DFT results

Zr₃Co₈Al (space group R3m, No. 160) by DFT-PBE => lattice parameter along the a axis 4.836 Å, unit-cell parameter c 23.71 Å
TiWNiCu (space group P4mm) by LDA (VWN) => electronic density of states near the Fermi level (within about 0.2 eV) 0.757 states/eV per atom, avg. Fermi velocity vF 2.579 10⁵ m/s
ordered Ba₀.₅Sr₀.₅TiO₃ (space group Imm2, No. 44) by MACE-MPA-0+D3(BJ) (machine-learned potential) => formation energy from the elements -3.35 eV per atom
ScCrH2 (space group Pmmm) by DFT-PBEsol (remark: doubtful) => maximum local spin moment 1.701 μB
1T-SnSe2 (space group P-3m1), +0.5% uniaxial strain along [1-100] by LDA+SOC => calculated energy band gap 0.18 eV; vs measured: unstrained SnSe2 (P-3m1): band gap 1.31 eV (indirect absorption edge at 5-300 K)
PdGa2 (space group I4/mcm) by PET-MAD-S 1.6 (machine-learned potential) => Hill-averaged shear modulus GH 25.28 GPa, Hill-averaged Young's modulus 70.12 GPa, elastic stiffness constant C11 130.8 GPa, elastic stiffness constant C12 105.6 GPa, elastic stiffness constant C13 76.76 GPa, elastic stiffness constant C33 149.1 GPa
MnFeNi6 (space group P4/mmm) by MACE-MPA-0 (machine-learned potential) => min. optical phonon freq. at Γ (imag. as negative) 145.2 1/cm
LaScO₃ (space group P3m1, No. 156) by DFT-PBE => conduction-band effective mass 1.05 m₀